Simulation summary

AlBN2 in Pmc21
functional: r2SCAN meta-GGA
calculated smallest direct gap: 5.238 eV

AsCuO₂ in P4mm
functional: DFT (PBE)
remark: doubtful: it relaxed to a cell whose proportions differ from the given one's by over 8%
volume: 13 Å³/atom

As₃Ca₂Cd₃ in P4mm
functional: SevenNet-0 (machine-learned potential)
remark: doubtful: it relaxed to a cell whose proportions differ from the given one's by over 8%; without LO-TO splitting
top optical phonon: 179 cm-1

Br₁₂HfPtRb₄ in P3̄m1
functional: LAK
remark: doubtful: it includes the strain energy of another functional's geometry
energy of formation: -1.7 eV/atom

AlGaInO₆Sc in R3, +0.5% uniaxial deformation along [0001]
functional: DFT (PBEsol)
energy relative to the unstrained cell: 0.141 meV/atom
uniaxial stress, positive in tension: 1.139 GPa

As₂Li₂Mg₃S in P4/mmm
functional: DFT (PBE)
volume: 18 Å³/atom

BaCOSi in P3m1
functional: DFT (PBEsol)
remark: without LO-TO splitting
top optical phonon: 640 cm-1

O₂SSeSr₂ in Cc, +1% (001) biaxial strain
functional: DFT (PBEsol)
remark: doubtful
hole mass (harmonic mean over directions): 1.475 m_e

MgGeV2O8 in Amm2
functional: PET-OMat-S (machine-learned potential)
lowest optical phonon at the zone centre (negative if imaginary): -165.0 cm⁻¹

Hg6Sb3As in R-3m
functional: r2SCAN meta-GGA
remark: doubtful
density of states within about 0.2 eV of the Fermi level: 0.422 states/eV per atom

C₂Hf₂NTi in P3m1
functional: r2SCAN meta-GGA
density of states within about 0.2 eV of the Fermi level: 0.198 states/eV per atom

AlBP₂ in P3̄m1, keeping the AlBAs₂ lattice
functional: DFT (PBEsol)
density of states within about 0.2 eV of the Fermi level: 0.338 states/eV per atom

NbO₄Sb in Cmmm
functional: DFT (PBEsol)
density: 5.796 g/cm³
mean distance to the nearest neighbour: 2.027 Å
lattice constant a: 7.026 Å
lattice constant b: 7.143 Å
lattice constant c: 3.181 Å
mean distance from the O site to its 3 nearest neighbours: 2.131 Å
expt.: NbO4Sb (stibiocolumbite, Pna21): density 5.68 g/cm³ (calculated from unit cell, X-ray)

indium(I) chloride in Cmcm
functional: rev-vdW-DF2
bulk modulus: 17 GPa

K2NiF4-type barium orthostannate, -3% (110) biaxial strain
functional: rigid-ion Morse (force field)
energy relative to the unstrained cell: 21.68 meV/atom
mean in-plane stress, positive in tension: -7.484 GPa

MoS₄W in P6̄m2
functional: HSE06@PBE
calculated smallest direct gap: 2.075 eV
expt.: Mo0.5W0.5S2 (alloy, 2H, P63/mmc): smallest direct gap 1.94 eV (80 K, reflectance spectroscopy)

rutile TiO2 in P42/mnm
functional: PBE+U
remark: doubtful: it includes the strain energy of another functional's geometry
energy relative to the Pnma structure: -21.78 meV/atom

Pb2ZrTiO6 in P4mm
functional: DFT (PBE)
lattice constant a: 4.002 Å
density: 7.558 g/cm³
mean distance to the nearest neighbour: 2.068 Å

C₂NbSi in R3m, -1.5% uniaxial deformation along [11̄00]
functional: DFT (PBE)
density of states within about 0.2 eV of the Fermi level: 0.461 states/eV per atom
mean Fermi velocity: 3.454 10⁵ m/s

niobium arsenide in I4₁md
functional: PET-OMAD-S (machine-learned potential)
elastic constant C44: 75.82 GPa
Poisson's ratio (Hill average): 0.291
longitudinal speed of sound in a polycrystal: 5.612 km/s
transverse speed of sound in a polycrystal: 3.045 km/s
elastic Debye temperature: 391.9 K
expt.: Debye temperature 450 K (Weyl semimetal phase, single crystal, calorimetric, thermal relaxation calorimetry)

Co₃Fe₂Ni in Cm, +2.25% (100) biaxial strain
functional: DFT (PBE)
longest distance from Ni to its first shell of neighbours: 2.891 Å
strain normal to the (100) plane: -1.914 %

Au2ScGaO4 in P-3m1
functional: SevenNet-0 (machine-learned potential)
shear modulus (Hill average): 37.07 GPa
Young's modulus (Hill average): 102.5 GPa
elastic constant C11: 186.6 GPa
elastic constant C12: 94.96 GPa
elastic constant C13: 108.1 GPa
elastic constant C33: 371.3 GPa

InGaAlSb3 in P63mc
functional: r2SCAN meta-GGA
bulk modulus: 50 GPa

O₅Pb₂SnZn in P3m1, -1.6% (0001) biaxial strain
functional: rev-vdW-DF2
energy relative to the unstrained cell: 6.070 meV/atom
mean in-plane stress, positive in tension: -3.825 GPa

InO₃Sc in P3m1, -1.2% (112̄0) biaxial strain
functional: r2SCAN meta-GGA
strain normal to the (11-20) plane: 1.191 %

delafossite CuO₂Rh, +2.25% [0001]/[11̄00] shear strain
functional: DFT (PBEsol)
lowest optical phonon at the zone centre (negative if imaginary): 135.3 cm⁻¹

C₂SiTa in P3m1
functional: PET-OMAD-S (machine-learned potential)
elastic constant C44: 57.77 GPa
Poisson's ratio (Hill average): 0.308
longitudinal speed of sound in a polycrystal: 6.383 km/s
transverse speed of sound in a polycrystal: 3.361 km/s
elastic Debye temperature: 486.1 K

Co₄Ge₇Hf₂Sc₂ in I4/mmm
functional: DFT (PBE)
calculated gap between filled and empty bands at the mesh's k-points, which can be wider than the band gap (0 if under 0.1 eV): 0.00 eV

KLiH2S2 in P-4m2, at 8 GPa
functional: PBE+D3(BJ)
volume: 14 Å³/atom

CdO₂Zn in P3m1
functional: r2SCAN meta-GGA
calculated band gap: 0.4 eV

Mg₂P₂Zn in I4/mmm
functional: PET-OMat-S (machine-learned potential)
remark: doubtful: the cell is unstable against strain in DFT
elastic constant C11: 90.67 GPa
elastic constant C12: 41.35 GPa
elastic constant C13: 14.67 GPa
elastic constant C33: 150.6 GPa
elastic constant C44: -11.55 GPa

C₃Si₃Sn₂Ta₂ in R3m, keeping the Ge₂Si₃C₃Sn₂ lattice
functional: r2SCAN+rVV10
density of states within about 0.2 eV of the Fermi level: 0.573 states/eV per atom